Simulation summary

ThPt5 (space group P6/mmm) by r2SCAN+rVV10 → cell volume per atom 18 Å³ per atom
Be2ThN2 (space group P-3m1) by r2SCAN → mass density 9.01 g/cc, energy above the convex hull of competing phases 243 meV per atom, E_coh per atom 5.69 eV/atom, DOS at the Fermi level 0.13 per eV per atom
As2MoRu2Ti (space group P2_1/m), (100)-oriented surface by PET-MAD, on structures that it relaxed and DFT didn't (remark: on (100), nearest to Mo) → energy barrier for dissociating gaseous N2 on the surface from a machine learning force field (MLFF), with structures optimised by the same model 2.32 eV, activation energy for N2* dissociation (ML potential energies and geometries) 2.87 eV, ETS for N2 dissociation (relaxed and evaluated with an ML potential) 2.32 eV, MLIP energy of adjacent coadsorbed N2 fragments (MLIP-relaxed structures) 1.15 eV
Co2GeZn (space group Fm-3m) by r2SCAN → cell volume per atom 12 Å³ per atom
BiF8In (space group P6_222) by r2SCAN+rVV10, averaged at 300 K → mean hole effective mass mh* 26.69 m_0
BrCl2Cr2I (space group Pm) by r2SCAN+rVV10 → largest atomic magnetic moment 3.45 μ_B, saturation magnetisation μ_0M_s 0.00 T, lowest energy among non-FM spin configurations, referenced to FM -16 meV per magnetic atom
TlCu2ICl2 (space group P21/m), S on Cl's site by the study of a defect (r2SCAN+rVV10, against HSE06's band edges) → ΔHf of the defect at EF = E_VBM + Eg/2 in its most favorable growth limit 0.73 eV
CdCsO4P (space group P6_3), gap: HSE06, wavelength: 589, thickness: 500 by r2SCAN+rVV10 with independent particles and HSE06's gap → ε∞ (IPA) 2.67
SnS grown at 700 °C (anion share 1) with Tl at a doping level of 10^19.25 cm⁻³ by our DFT code (r2SCAN) (remark: in holes, at the solubility limit) → base-10 logarithm of the doping limit per cm³ 20.66
C4Mo3Os2Re2 (space group R3m) by r2SCAN → cell volume per atom 11 Å³ per atom
B5Os4 (space group P6_3/mmc), compare: mixture by PBEsol → V_PBEsol 9.78 Å³ per atom, formation energy calculated with the PBEsol functional -0.272 eV/atom
Au on Pd(100) at −2% strain, at 320 K and 0.15 ML/s by PBE → downward interlayer diffusion barrier 0.483 eV
BaCaPt (space group F-43m) by PBE → net magnetic moment μ 0.0 μ_B/atom
MgPdSn (space group Pnma) by r2SCAN → net magnetic moment μ 0.0 μ_B/atom
LaPRh (space group I4_1md), (103)-oriented surface by r2SCAN+rVV10 → surface energy 1.5 J/m²
chalcopyrite P2SiZn (space group I-42d) by HSE06 → calculated VBM–CBM gap 2.0 eV [experiment: band gap = 2.1 eV (chalcopyrite, earlier experiments on single crystals)]
Ca2TeI2 (space group R-3m), (0001) surface by r2SCAN+rVV10 → surface energy 0.1 J/m²
BC3PSi3 (space group P3m1) by r2SCAN → cell volume per atom 11 Å³ per atom
Mo (space group Im-3m) by PBE → mass density 10.09 g/cc, energy above the convex hull of competing phases 2 meV per atom, E_coh per atom 6.31 eV/atom, DOS at the Fermi level 0.61 per eV per atom [experiment: density = 10.2 g/cm³ (bc cubic, 293 K), cohesive energy = 658 kJ/mol (atomisation enthalpy)]
PtRhF5 (space group C2/c) by r2SCAN → formation enthalpy -1.5 eV/atom
Si-doped AlGaN (80% Al, [Si] = 10^19.5 cm⁻³) grown at 900 °C with Δμ(N) = −1 eV by VASP (PBEsol, Makov-Payne) (remark: the most electrons that any dose of the donor gives) → base-10 logarithm of the doping limit per cm³ 18.89
CsLiIr4Si4 (space group P4mm) by PBE → formation enthalpy -0.5 eV/atom
CuNaO2 (space group C2/m) by r2SCAN → cell volume per atom 11 Å³ per atom [experiment: volume = 11.44 Å³/atom (diffraction)]
Au4BaCa3 (space group P4/mmm) by PBE → mass density 8.36 g/cc, energy above the convex hull of competing phases 41 meV per atom, E_coh per atom 3.23 eV/atom, DOS at the Fermi level 0.66 per eV per atom